Calculations on rhombohedral TaV2MoSe6 (space group R3) with PBE yield a volume of 20.0 Å³/atom. Experimentally, unstrained S (Fddd) has a volume of 25.76 Å³/atom (298 K, diffraction). With LDA, we obtain for orthorhombic sulphur (space group Pbam) (under uniaxial strain of +1% in the [001] direction) a volume of 18.9 Å³/atom. As measured, unstrained Ba2SmCu3O7 (Pmmm) has a volume of 13.57 Å³/atom (diffraction). With PBEsol, we obtain for orthorhombic Sm-123 (-1% isotropic strain within the (001) plane) a volume of 12.9 Å³/atom. Calculations on Mg3Zn2CdSe6 (space group P31m) with PBEsol yield a volume of 25.2 Å³/atom. With SevenNet-l3i5 (machine-learned potential), we obtain for ZnSnN2 (space group Pmn21) a volume of 14.1 Å³/atom. When CuFeSe2 (P-42c) is measured, the volume is 21.12 Å³/atom (diffraction). With PBEsol, we obtain for CuFeSe2 (space group P-42m) a volume of 19.0 Å³/atom. In experiments on unstrained V5B2Si (I4/mcm), the volume is 11.38 Å³/atom (diffraction). With r²SCAN, we obtain for tetragonal V5B2Si (space group I4/mcm) (under uniaxial strain of -2% in the [001] direction) a volume of 11.0 Å³/atom. Calculations on Ruddlesden-Popper strontium orthostannate (space group I4/mmm) with PET-OMAD-S (machine-learned potential) yield a volume of 14.7 Å³/atom.